First-principles data

With GFN1-xTB (tight binding), we obtain for SiGe (R-3m) (+1% uniaxial strain along [0001]) a volume of 23.3 Å³/atom.

With DFT-PBEsol, we obtain for AuScSn2O6 (Pmm2) a volume of 13.5 Å³/atom.

With DFT-PBEsol, we obtain for In2CS (R3m) (-2% biaxial strain in the (0001) plane) a volume of 20.0 Å³/atom.

Calculations on In2NSb (P3m1) with SevenNet-l3i5 (machine-learned potential) yield a volume of 23.5 Å³/atom.

With DFT-PBE, we obtain for HfTi3Al2C2 (P3m1) a volume of 14.7 Å³/atom.

Calculations on LiIrIn2 (Fm-3m) with DFT (r2SCAN) yield a volume of 17.0 Å³/atom. Experiment gives LiIrIn2 (Fm-3m) a volume of 16.88 Å³/atom (diffraction).

Calculations on MgHgSe2 (R3m) with DFT-PBE yield a volume of 28.8 Å³/atom.

Calculations on CdZn3O4 (Cm) (-1% biaxial strain in the (100) plane) with DFT-PBEsol yield a volume of 12.7 Å³/atom.

With DFT-PBEsol, we obtain for Mg6ZnS7 (R-3m) a volume of 17.1 Å³/atom.

With DFT-PBEsol, we obtain for RuGa3 (P42/mnm) a volume of 17.3 Å³/atom. As measured, it has a volume of 17.56 Å³/atom (diffraction).

With DFT-PBE, we obtain for WN (P63/mmc) (+2.25% uniaxial strain along [1-100]) a volume of 10.3 Å³/atom. In experiments on unstrained WN (P-6m2), the volume is 10.23 Å³/atom (diffraction).

With DFT-PBEsol, we obtain for Fe9NiPd2 (P4/mmm) a volume of 12.1 Å³/atom.

With SevenNet-l3i5 (machine-learned potential), we obtain for Ir2GeSi (Pmn21) a volume of 15.0 Å³/atom.

With DFT (LDA), we obtain for Hg2PCl (R3m) a volume of 26.3 Å³/atom.

Calculations on MnFe2Ni3 (Pmmm) with PET-OMat-S (machine-learned potential) yield a volume of 11.4 Å³/atom.

Calculations on ZnSnO2 (P4mm) with DFT (LDA) yield a volume of 15.6 Å³/atom.

Calculations on V3Ga (Cmmm) with DFT (r2SCAN) yield a volume of 13.6 Å³/atom.

Calculations on rock-salt AlN (+1% uniaxial strain along [111]) with SevenNet-l3i5 (machine-learned potential) yield a volume of 8.5 Å³/atom. As measured, unstrained AlN (P63mc) has a volume of 10.43 Å³/atom (diffraction).

Calculations on Pb3GeSn2 (Imm2) with PBE+D3 yield a volume of 37.5 Å³/atom.

Calculations on β-Si3N4 with DFT-PBE yield a volume of 10.6 Å³/atom. In the lab, it shows a volume of 10.40 Å³/atom (295 K, diffraction).

Calculations on MgPb2Zn3S6 (P4/mmm) with PET-MAD-S 1.6 (machine-learned potential) yield a volume of 21.0 Å³/atom.

Calculations on PdHg2Zn (Pmm2) with optB88-vdW yield a volume of 19.3 Å³/atom.

With DFT-PBEsol, we obtain for TiSiO4 (P-421m) a volume of 9.1 Å³/atom.

Calculations on Zn8S5Se3 (P3m1) (+2% biaxial strain in the (0001) plane) with PET-OMat-S+D3(BJ) (machine-learned potential) yield a volume of 21.2 Å³/atom.

Calculations on AlBN2 (C2/m) (at 4.5 GPa) with rev-vdW-DF2 yield a volume of 9.7 Å³/atom.

With MEAM (force field), we obtain for Ti2Ni (Fd-3m) a volume of 14.6 Å³/atom. As measured, it has a volume of 14.94 Å³/atom (diffraction).

With PBE+D3, we obtain for rhombohedral Sb (+1% biaxial strain in the (0001) plane) a volume of 31.7 Å³/atom. Experimentally, unstrained Sb (R-3m) has a volume of 29.96 Å³/atom (4 K, diffraction).

With rev-vdW-DF2, we obtain for Zr2CTe2 (I4/mmm) a volume of 26.1 Å³/atom.

Calculations on Ag2CoAl (P3m1) (at 2.5 GPa) with PET-OMat-S (machine-learned potential) yield a volume of 15.0 Å³/atom.

Calculations on brookite TiO2 (Pbca) (-2% uniaxial strain along [001]) with Buckingham (force field) yield a volume of 10.5 Å³/atom. In the lab, unstrained TiO2 (Pbca) shows a volume of 10.72 Å³/atom (diffraction).

With MACE-MPA-0 (machine-learned potential), we obtain for Ti3Co2Al2 (C2/m) (+1.5% biaxial strain in the (001) plane) a volume of 14.5 Å³/atom.

Calculations on ZrTaNb2N4 (P2/m) (at 2.5 GPa) with PET-OMAD-S (machine-learned potential) yield a volume of 10.7 Å³/atom.